Computed values

* rhombohedral In₂NAs (space group R3m), +1.6% biaxial strain in the (0001) plane: MACE-MPA-0 (machine-learned potential) volume 23 Å³/atom
* monoclinic Al₃As₂PO₁₂ (space group C2), +0.8% uniaxial strain along [001]: DFT (PBE) volume 14 Å³/atom
* rhombohedral Ge₂Bi₂Te₅ (space group R3m), -0.5% uniaxial strain along [1-100]: rev-vdW-DF2 volume 32 Å³/atom
* rhombohedral ordered Cd₀.₅Hg₀.₅Se (space group R3m): DFT (PBEsol) volume 29 Å³/atom
* NiAs-type NiTe (space group P63/mmc): DFT-LDA volume 17 Å³/atom [measured: volume = 18.15 Å³/atom (diffraction)]
* hexagonal MgSiN₂ (space group P-6m2): DFT (PBEsol) volume 13 Å³/atom
* cubic CsGeCl₃ (space group Pm-3m): DFT (PBEsol) volume 28 Å³/atom
* SrNaInHg (space group P4/nmm): r2SCAN meta-GGA volume 29 Å³/atom
* monoclinic SnMgGe₂N₄ (space group Cm): SevenNet-0 (machine-learned potential) volume 14 Å³/atom
* tetragonal TiO₂ (space group P4₂/nmc): r²SCAN+rVV10 volume 10 Å³/atom [measured: TiO2 (P42/mnm): volume = 10.40 Å³/atom (diffraction)]
* rhombohedral ordered Mg₀.₅Zn₀.₅O (space group R-3m), -2.4% biaxial strain in the (0001) plane: revPBE volume 10 Å³/atom
* Heusler SnNiCu₂: r2SCAN meta-GGA volume 14 Å³/atom [measured: volume = 13.26 Å³/atom (diffraction)]
* trigonal NiMnP₂ (space group P-3m1): DFT (PBE) volume 13 Å³/atom
* orthorhombic ordered Mg₀.₂₅Zn₀.₇₅O (space group Pmm2): rigid-ion Morse (force field) volume 12 Å³/atom
* HfZrN2 (space group P-6m2): PET-OMat-S (machine-learned potential) volume 12 Å³/atom
* rhombohedral ordered Hf₀.₄Zr₀.₆O₂ (space group R-3m), at 2 GPa: SevenNet-0 (machine-learned potential) volume 11 Å³/atom
* orthorhombic Co₃GeSi₂ (space group Cmmm), +2% biaxial strain in the (010) plane: PET-OMat-S (machine-learned potential) volume 12 Å³/atom
* wurtzite SiC, started as wurtzite: DFT-LDA volume 10 Å³/atom [measured: volume = 10.34 Å³/atom (diffraction)]
* orthorhombic Ti₂TaHfSi₄ (space group Pmmm): DFT (PBEsol) volume 15 Å³/atom
* LiCrSi2O6 (space group C2/c), no spin: DFT (PBE) volume 10 Å³/atom [measured: LiCrSi2O6 (C2/c): volume = 10.15 Å³/atom (335 K, diffraction)]
* monoclinic Pd₃Co₅ (space group Pm): SevenNet-l3i5 (machine-learned potential) volume 13 Å³/atom
* tetragonal Mg₂RbAsSe (space group I-4m2): DFT (PBE) volume 33 Å³/atom
* monoclinic CrCoLi₂F₇ (space group C2/m): PBE+U volume 12 Å³/atom
* TiTaW (space group Imma), -2.4% uniaxial strain along [001]: EAM (force field) volume 18 Å³/atom
* GaF3 (space group R-3c): SCAN volume 11 Å³/atom [measured: volume = 11.77 Å³/atom (293 K, diffraction)]
* cubic YAgCs₂I₆ (space group Fm-3m): DFT (PBEsol) volume 42 Å³/atom
* willemite-II Si₃N₄ (space group I-43d), at 20 GPa: DFT (PBE) volume 9 Å³/atom [measured: Si3N4 (P63/m) at ambient pressure: volume = 10.39 Å³/atom (200 K, diffraction)]
* trigonal Cu₃CdS₂Se₂ (space group P3m1): DFT (PBEsol) volume 20 Å³/atom
* rhombohedral BAlSb₂ (space group R3m): MACE-MPA-0 (machine-learned potential) volume 24 Å³/atom
* tetragonal NbP (space group I4₁md), -2% uniaxial strain along [001]: DFT-LDA volume 15 Å³/atom
* hcp Mg (space group P63/mmc): r2SCAN meta-GGA volume 22 Å³/atom [measured: volume = 23.79 Å³/atom (diffraction)]
* trigonal ordered Si₀.₅Ge₀.₅ (space group P3m1), -0.5% uniaxial strain along [1-100]: DFT-LDA volume 21 Å³/atom